DFT results

Formula, Space group, System, Functional, Result, expt.
Hf4BN3, Pm-3m, -, r²SCAN, cell length a 4.580 Å; density 13.25 g/cm^3; mean nearest-neighbour distance 2.290 Å, -
ZrGeSb, P4/nmm, +2% uniaxial deformation along [001], r²SCAN, cell length a 3.808 Å; lattice constant c 8.870 Å; density 7.375 g/cm^3; mean nearest-neighbour distance 2.859 Å; shortest Ge–X distance (X in the first shell) 2.693 Å; d_max from Ge to its first coordination shell 2.913 Å, -
HgZn4STe4, R3m, +1% uniaxial deformation along [1-100], r²SCAN, cell length a 4.315 Å; lattice constant c 52.66 Å; density 5.936 g/cm^3; mean nearest-neighbour distance 2.577 Å; shortest Te–X distance (X in the first shell) 2.630 Å; d_max from Te to its first coordination shell 2.782 Å, -
ZrSnPtS6, P3m1, -, r2SCAN+D3(BJ), cell length a 3.620 Å; lattice constant c 16.95 Å; density 5.157 g/cm^3; mean nearest-neighbour distance 2.505 Å; shortest Zr–X distance (X in the first shell) 2.552 Å; d_max from Zr to its first coordination shell 2.552 Å, -
YNiCu, P-6m2, -, PBEsol, cell length a 4.056 Å; lattice constant c 3.606 Å; density 6.824 g/cm^3; mean nearest-neighbour distance 2.546 Å, -
Sc2HfCu, P4/mmm, +1% uniaxial deformation along [001], r²SCAN, cell length a 3.155 Å; lattice constant c 8.102 Å; density 6.835 g/cm^3; mean nearest-neighbour distance 2.903 Å; shortest Sc–X distance (X in the first shell) 2.819 Å; d_max from Sc to its first coordination shell 3.448 Å, -
tetragonal PbTiO3, P4mm, +0.75% uniaxial strain along [110], r²SCAN, cell length a 3.888 Å; density 7.771 g/cm^3; mean nearest-neighbour distance 1.999 Å; shortest Pb–X distance (X in the first shell) 2.504 Å; d_max from Pb to its first coordination shell 2.812 Å; mean lateral strain ε_lat -0.680 %, "unstrained PbTiO3 (tetragonal, P4mm): a = 3.897, c = 4.144 Å, density = 7.95 g/cm³ (single crystal, 293 K)"
B20 CoSi, P213, +1.5% uniaxial strain along [111], r²SCAN, cell length a 4.393 Å; density 6.817 g/cm^3; mean nearest-neighbour distance 2.296 Å; shortest Co–X distance (X in the first shell) 2.290 Å; d_max from Co to its first coordination shell 2.733 Å; mean lateral strain ε_lat -0.396 %, "unstrained CoSi (B20 (FeSi type), P213): a = 4.438 Å; unstrained CoSi (FeSi type, P213): density = 6.592 g/cm³ (X-ray)"
RhTeS2, C2/m, -, PBEsol, cell length a 6.135 Å; unit-cell parameter b 3.536 Å; lattice constant c 7.858 Å; density 5.929 g/cm^3; mean nearest-neighbour distance 2.423 Å; mean bond length at the Rh site for 6-fold coordination 2.350 Å, -
Ga2Al3P2Sb3, R3m, at 1.5 GPa, HSE06, cell length a 4.120 Å; lattice constant c 50.81 Å; density 4.320 g/cm^3; mean nearest-neighbour distance 2.469 Å, -
Heusler ScAg2In, -, -, r²SCAN, cell length a 6.739 Å; density 8.150 g/cm^3; mean nearest-neighbour distance 2.918 Å, a = 6.72 Å (diffraction)
PdAl, P213, -, r²SCAN, cell length a 4.864 Å; density 7.698 g/cm^3; mean nearest-neighbour distance 2.555 Å, "a = 4.867 Å (FeSi type (B20), high-temperature phase); PdAl (rhombohedral, R-3): density = 7.75 g/cm³ (298 K, X-ray density, X-ray diffraction)"
GeS, P3m1, +1% isotropic strain within the (0001) plane, r2SCAN+rVV10, cell length a 3.500 Å; lattice constant c 4.480 Å; density 3.658 g/cm^3; mean nearest-neighbour distance 2.424 Å; shortest Ge–X distance (X in the first shell) 2.424 Å; d_max from Ge to its first coordination shell 2.424 Å, unstrained GeS (amorphous): density = 3.31 g/cm³ (freshly precipitated powder)
TaNbPt2, C2/m, -, r²SCAN, cell length a 9.265 Å; unit-cell parameter b 5.577 Å; lattice constant c 6.826 Å; density 17.01 g/cm^3; mean nearest-neighbour distance 2.782 Å; β (conventional cell) 132.7 degrees, -
BeZnI4, I222, -, HSE06+D3, cell length a 6.228 Å; unit-cell parameter b 6.417 Å; lattice constant c 11.66 Å; density 4.149 g/cm^3; mean nearest-neighbour distance 2.459 Å; mean bond length at the I site for 2-fold coordination 2.524 Å, -
LiBaScP2, I-4m2, -, r²SCAN, cell length a 4.216 Å; lattice constant c 13.33 Å; density 3.521 g/cm^3; mean nearest-neighbour distance 2.749 Å, -
GaAl4AsSb4, R3m, -, PBEsol, cell length a 4.291 Å; lattice constant c 52.48 Å; density 4.403 g/cm^3; mean nearest-neighbour distance 2.600 Å; shortest Al–X distance (X in the first shell) 2.459 Å; d_max from Al to its first coordination shell 2.664 Å, -
cubic HgTe, F-43m, -, r²SCAN, cell length a 6.579 Å; density 7.657 g/cm^3; mean nearest-neighbour distance 2.849 Å; mean bond length at the Hg site for 4-fold coordination 2.849 Å, "a = 6.453 Å, density = 8.04 g/cm³ (coloradoite, average value)"
GaAlB2N4, R3m, +1% biaxial strain in the (0001) plane, r²SCAN, cell length a 2.896 Å; lattice constant c 28.22 Å; density 4.238 g/cm^3; mean nearest-neighbour distance 1.667 Å; shortest B–X distance (X in the first shell) 1.512 Å; d_max from B to its first coordination shell 1.520 Å, -
ordered Sn0.4Ge0.2Si0.4, R-3m, -0.8% isotropic strain within the (0001) plane, r²SCAN, cell length a 4.149 Å; lattice constant c 52.11 Å; density 4.698 g/cm^3; mean nearest-neighbour distance 2.492 Å; shortest Sn–X distance (X in the first shell) 2.587 Å; d_max from Sn to its first coordination shell 2.828 Å, -
InAl2N3, P3m1, -, r²SCAN, cell length a 3.238 Å; lattice constant c 15.93 Å; density 4.840 g/cm^3; mean nearest-neighbour distance 1.920 Å, -
Ga3AlNAs3, Pm, -, r²SCAN, cell length a 6.209 Å; unit-cell parameter b 3.749 Å; lattice constant c 6.591 Å; density 5.140 g/cm^3; mean nearest-neighbour distance 2.205 Å; β (conventional cell) 90.55 degrees, -
Al3GaSb2Bi2, Fmm2, -2% uniaxial deformation along [010], HSE06, cell length a 8.847 Å; unit-cell parameter b 8.665 Å; lattice constant c 12.63 Å; density 5.571 g/cm^3; mean nearest-neighbour distance 2.683 Å; shortest Al–X distance (X in the first shell) 2.668 Å, -
orthorhombic CsPbBr3, Pnma, -, HSE06, cell length a 10.00 Å; unit-cell parameter b 4.635 Å; lattice constant c 17.08 Å; density 4.864 g/cm^3; mean nearest-neighbour distance 3.126 Å, "a = 5.874 Å (perovskite, on the paper's own axes), density = 4.86 g/cm³ (orthorhombic)"